DFT results

Calculations on cubic Mo2Co (space group Fm-3m) with r²SCAN yield a mean density of states in a window of roughly ±0.2 eV centred on EF of 1.224 states/eV per atom and a mean Fermi speed of 3.424 10⁵ m/s.

With PBE, we obtain for ReO3-type WO3 a VRH shear modulus G of 126.8 GPa, a Hill Young's modulus EH of 322.4 GPa, a ΔE relative to P6/mmm of -1.77 meV/atom, a Poisson's ratio (Voigt–Reuss–Hill average) of 0.272 and a longitudinal wave velocity of the polycrystalline aggregate of 7.693 km s⁻¹.

Calculations on orthorhombic RbScOSe (space group Pmm2) with MACE-MPA-0 (machine-learned potential) (remark: doubtful: it relaxed to a cell whose proportions differ from the given one's by over 8%) yield a softest optical mode frequency at q = 0 (negative if unstable) of 64.88 1/cm.

With PBE, we obtain for Hf3ZrC2N2 (space group Pm) (+1% uniaxial strain along [001]) a computed energy band gap of 0.00 eV.

Calculations on rhombohedral AgCuCl2 (space group R3m) (at 3 GPa) with GFN1-xTB (tight binding) (remark: without LO-TO splitting) yield a top zone-centre optical mode of 284 1/cm.

With revPBE, we obtain for SnGeSi4 (space group P3m1) (+0.75% uniaxial strain along [1-100]) a computed lowest direct bandgap of 0.208 eV.

Calculations on tetragonal Sr2HfSnO6 (space group P4/mcc) with PBE (remark: doubtful: it includes the strain energy of another functional's geometry) yield a formation energy of -2.75 eV per atom.

Calculations on hexagonal Nb3Te4 (space group P6_3/m) (uniaxial ε_[1-100] = -3%, ε⊥ = 0) with PBE yield a mean density of states in a window of roughly ±0.4 eV centred on EF of 0.445 states/eV per atom, a strain energy of 7.079 meV/atom and a σ (uniaxial, tension positive) of -2.919 GPa.

Calculations on orthorhombic BaSrRu2O6 (space group Amm2) ((001) in-plane biaxial strain of +2.4%) with PBEsol yield an a-axis lattice constant of 7.629 Å, a length of lattice vector b of 3.318 Å, a unit cell dimension c of 10.05 Å, a ρ of 6.827 g/cc, an average nearest-neighbor distance of 2.124 Å and a minimum first-shell coordination distance d_min of Sr of 2.534 Å.

With r²SCAN, we obtain for trigonal LaScO3 (space group P3m1) (at 8 GPa) a ΔV/V of -5.540 %.

Calculations on monoclinic HgBiO2 (space group C2/m) with r²SCAN (remark: doubtful) yield a hole effective mass (harmonic mean over directions) of 0.701 m_0.

Calculations on Co4B3 (space group C2/c) with PBEsol yield a degree of spin polarisation around EF of -19.27 % and a largest local magnetic moment (spin contribution) of 0.246 Bohr magnetons.

Calculations on cubic Sn3Sb2 (space group Pn-3m) with PBEsol (remark: doubtful: the k-mesh, or the interpolation on it, may be too coarse) yield a mean density of states in a window of roughly ±0.2 eV centred on EF of 0.308 states/eV per atom.

Calculations on trigonal HfTa5C6 (space group P-3m1) with PET-OMAD-S (machine-learned potential) yield a softest optical mode frequency at q = 0 (negative if unstable) of 71.63 1/cm.

Calculations on rhombohedral PtCoOSe (space group R3m) (uniaxial [1-100] strain of +2.25%) with PBE yield a computed energy band gap of 0.00 eV.

Calculations on tetragonal HfWO5 (space group I4mm) with AM05 yield an atomic volume of 19.1 Å3/atom.

When SnS2 (P-3m1) is measured, the band gap is 2.2 eV (298 K, direct). With LDA, we obtain for 2H-SnS2 (space group P-3m1) a computed energy band gap of 1.03 eV.

With revPBE, we obtain for cubic AuNi2Sn (space group Fm-3m) a mean density of states in a window of roughly ±0.2 eV centred on EF of 0.599 states/eV per atom and a mean Fermi speed of 5.947 10⁵ m/s.

With Stillinger-Weber (force field), we obtain for CdZnSeTe (space group P3m1) an atomic volume of 27.8 Å3/atom.

With PET-OMat-S (machine-learned potential), we obtain for a free-standing 2D crystal of TiZrPTe2 (uniaxially strained in-plane by +2.4%, normal to a shortest lattice vector) a strain energy of 3.841 meV/atom and a uniaxial stress (tension positive) of 2.068 N/m.

Experimentally, CaF2 (Fm-3m) has a highest zone-centre phonon of 323 cm⁻¹ (fluorite, single crystal, 300 K, Raman spectroscopy). Calculations on fluorite CaF2 with r²SCAN (remark: without LO-TO splitting) yield a top zone-centre optical mode of 330 1/cm.

With PBE, we obtain for orthorhombic Ba2TiSnO6 (space group Amm2) (uniaxial [001] strain of -1%) an atomic volume of 14.0 Å3/atom.

Calculations on B1 NbC with PW91 yield a mean density of states in a window of roughly ±0.2 eV centred on EF of 0.360 states/eV per atom and a mean Fermi speed of 8.206 10⁵ m/s.

Calculations on MoPt2-type VPt2 with LAK yield a mean density of states in a window of roughly ±0.2 eV centred on EF of 0.630 states/eV per atom and a mean Fermi speed of 5.049 10⁵ m/s.

With PBE, we obtain for Bi5Sb3 (space group R3m) an atomic volume of 35.2 Å3/atom.

Experimentally, Ba0.5Sr0.5TiO3 (alloy, Pm-3m) has an optical gap of 3.96 eV (film). With r2SCANh, we obtain for BaSrTi2O6 (space group Fm-3m) (remark: doubtful: the cells may differ in a second way, such as a distortion that only some of them made, so their differences needn't come from the stated change) a computed energy band gap of 2.97 eV.

With PBEsol, we obtain for trigonal LaSbIn2O6 (space group P-3m1) an atomic volume of 15.0 Å3/atom.

With PBEsol, we obtain for rhombohedral Pb5S3Te2 (space group R-3m) ((0001) in-plane biaxial strain of -0.8%) (remark: doubtful: the gap is so narrow that the bands may be inverted) a conduction-band effective mass of 0.12 m_0.

With r2SCAN+rVV10, we obtain for rhombohedral Sn2SiC (space group R3m) (at 4 GPa) a ΔV/V of -4.987 %.

Calculations on SiZrCrN3 (space group P3m1) with PBE yield a formation energy of -0.69 eV per atom.

Calculations on BaSrP4O12 (space group P2/m) (+0.75% shear strain between [100] and [010]) with optB88-vdW yield a strain energy of 0.239 meV/atom and a τ of 0.874 GPa.

Calculations on rhombohedral IrCo2Ni (space group R-3m) with r2SCAN+rVV10 (remark: not the ground state) yield a mean density of states in a window of roughly ±0.2 eV centred on EF of 1.100 states/eV per atom, a mean Fermi speed of 3.132 10⁵ m/s, a degree of spin polarisation around EF of -69.40 % and a largest local magnetic moment (spin contribution) of 2.037 Bohr magnetons.